Formula  Space group  experimental value  Theory  Result
AgIr2F11  I4/mcm  -  r2SCAN shifted to the HSE06 gap  direct optical absorption onset E_onset at 10 μm⁻¹ 1.76 eV; photovoltaic efficiency limit of a 0.5 μm film from direct optical transitions 27.5 %
CaCu2GaF8  C2/m  -  r²SCAN  atomic volume 13 Å³ per atom
NaYMgWO6  P21  -  HSE  calculated direct band gap 5.13 eV; calculated E_gap with SO coupling 5.00 eV; calculated minimum vertical band gap in the presence of SOC 5.05 eV
Hf2Ni3As3  Pnma  -  r²SCAN  (ρλ)_max (worst transport axis) 28.5 ×10⁻¹⁶ Ω m²
VFr2Cl5  P4/mmm, #123  -  HSE  calculated E_gap 3.0 eV
SnMg  R-3m, #166  -  r²SCAN  real relative permittivity (n² − k²) at 633 nm 8.7; imaginary part of the dielectric function at 633 nm 21
Y2ScCBi  P4/mmm, #123  -  r²SCAN  Sc spin moment magnitude (with SOC) 0.15 μB
La4Au2O  Cmce  -  r²SCAN  real relative permittivity (n² − k²) at 633 nm -5.6; imaginary part of the dielectric function at 633 nm 15
Ta3K2Cl9  C2/m, #12  volume = 25.31 Å³/atom (293 K, diffraction)  r2SCAN+rVV10  atomic volume 25 Å³ per atom
Ga3K3As4  Pnna, #52  -  HSE  calculated E_gap 1.8 eV
Cu2Sr6N  P2_1/c, #14  -  r²SCAN  electronic density of states at the Fermi level N(E_F) 0.56 per eV per atom
PuCd2Cs3Br9  P-3m1, #164  -  r2SCAN+rVV10  nearest-neighbour Cd–Br distance 2.75 Å; nearest-neighbour Pu–Br distance 2.88 Å; nearest-neighbour Cs–Br distance 3.90 Å